Crystal	Symmetry	System	Theory	Remark	Volume [Å³ per atom]	observed
Nb<sub>3</sub>MoN<sub>3</sub>	Immm	-	SevenNet-l3i5 (machine-learned potential)	-	11.8	-
C2H8BrNOGe	P-1	at 4.5 GPa	r2SCAN+rVV10	-	9.0	-
Ag3Cu3Sn2	R3m	at 4.5 GPa	PET-OMat-S (machine-learned potential)	-	16.3	-
Ba2MgWO6	I4/mmm	-	PET-OMAD-S (machine-learned potential)	-	13.2	Ba2MgWO6 (Fm-3m): volume = 13.35 Å³/atom (diffraction)
Hf<sub>3</sub>Se<sub>4</sub>Te<sub>2</sub>	C2/m	-	rev-vdW-DF2	-	26.8	-
Pd<sub>5</sub>AuIn<sub>3</sub>	P6<sub>3</sub>/mcm	at 2.5 GPa	vdW-DF2	-	19.0	-
hcp Mo	-	-	GGA-PBEsol	-	15.6	Mo (Im-3m): volume = 15.57 Å³/atom (diffraction)
TiMoCN	R3m	at 3 GPa	PET-MAD-S 1.6 (machine-learned potential)	-	9.9	-
Cd2OSe	P4/nmm	-	r²SCAN	-	19.0	-
Ag<sub>2</sub>CdSnTe<sub>4</sub>	I-42m	-2% uniaxial strain along [001]	PET-OMat-S (machine-learned potential)	-	34.8	-
Cd<sub>2</sub>Sn<sub>2</sub>ZnSe<sub>5</sub>	R3m	at 3 GPa	vdW-DF2	-	25.6	-
BSe	P6<sub>3</sub>/mmc	-	r2SCAN+rVV10	-	13.3	-
NbAl<sub>3</sub>	Pmm2	-	GGA-PBEsol	-	16.2	-
Ti<sub>2</sub>MoGe<sub>2</sub>Si<sub>4</sub>	C222	-0.75% biaxial strain in the (100) plane	PET-OMAD-S (machine-learned potential)	-	14.0	-
VRu<sub>3</sub>	I4/mmm	-	N12	-	13.3	-
RuAl<sub>2</sub>	I4/mmm	-	r²SCAN	-	13.7	-
U2Mn	P6/mmm	-	r²SCAN	doubtful	17.3	-
HfZrTi<sub>2</sub>Si<sub>8</sub>	Pm	-	GGA-PBEsol	-	15.1	-
Mg<sub>6</sub>SnAl	P4/mmm	-	r²SCAN	-	21.3	-
BeCd<sub>3</sub>Zn<sub>6</sub>S<sub>10</sub>	Pm	-	r²SCAN	-	20.6	-
Cu<sub>4</sub>Zr<sub>2</sub>Te<sub>5</sub>S	Cm	-	HSE	-	24.5	-
tetragonal TiIr	-	+1.6% uniaxial strain along [110]	HSEsol	-	14.5	unstrained TiIr (P4/mmm): volume = 14.74 Å³/atom (diffraction)
IrPd<sub>2</sub>	Pnma	-	PET-OMat-S (machine-learned potential)	-	15.0	-
BrI5Ti2	Amm2	-	LDA	-	30.1	-
Ge<sub>2</sub>Zn<sub>2</sub>SeTe<sub>3</sub>	P3m1	-	rev-vdW-DF2	-	31.7	-
Sn<sub>3</sub>Zr<sub>2</sub>SSe<sub>9</sub>	P3m1	-	HSE06+D3	-	26.0	-
Ba<sub>2</sub>Pd<sub>4</sub>AuSb<sub>3</sub>	P-4m2	-	SevenNet-l3i5 (machine-learned potential)	-	24.6	-
PtBr2I2	Cmmm	-	rev-vdW-DF2	-	30.0	-
ZrVGe	I4/mmm	-	r²SCAN	-	16.9	-
Au<sub>3</sub>Cd	I4/mmm	-	GGA-PBEsol	-	17.5	Au3Cd (P4/mmm): volume = 17.46 Å³/atom (diffraction)
Zr5Sn2C3	R-3m	-	HSE	-	16.9	-
BaCu<sub>2</sub>Al	R-3m	-	HSE	-	23.6	-